crystal, space group, lab value, functional, result
Na2(OH)I, Cmcm, -, PBE, theoretical band-gap energy 3.57 eV
AgAuS, Pnma, AgAuS (petrovskaite): density = 9.44 g/cm³ (X-ray density), r²SCAN+rVV10, density 9.22 g/cc; atomization energy per atom 3.45 eV/atom
gadolinium platinum telluride GdPt3Te4, "Pm-3n, no. 223", -, "the learned potential PET-OMATPES, at its own relaxed structure and not DFT's", MLIP equilibrium volume V0 25.93 Å^3/atom; formation energy ΔEf predicted by a machine-learned interatomic potential (MLIP) for its own relaxed structure -0.609 eV/atom; energy above the convex hull after relaxation with a machine-learned potential alone 186 meV atom⁻¹
europium beryllium hydride Eu2BeH6, "C2, no. 5", -, "r²SCAN+U, with Eu²⁺ and U = 5 eV", band gap calculated using r²SCAN+U with explicit 4f electrons 0.80 eV
cesium copper sulfide CsCu3S2, "P-3m1, no. 164", -, HSE06, theoretical minimum direct energy gap 2.87 eV
barium cadmium oxide Ba2CdO3, "Pnma, no. 62", -, r2SCAN, density 6.65 g/cc; atomization energy per atom 4.57 eV/atom
α-MnTe, -, "ordered moment = 5 μB (NiAs type, for Mn)", HSE06, highest magnetic moment on any atom 4.53 Bohr magnetons; saturation magnetic polarisation Js 0.00 T; min(E_non-FM) − EFM -100 meV per magnetic atom
potassium yttrium sulfide KYS2, "R-3m, no. 166", "KYS2 (R-3m): band gap = 4.01 eV (doped, band edge in photoluminescence excitation)", HSE06, theoretical band-gap energy 3.32 eV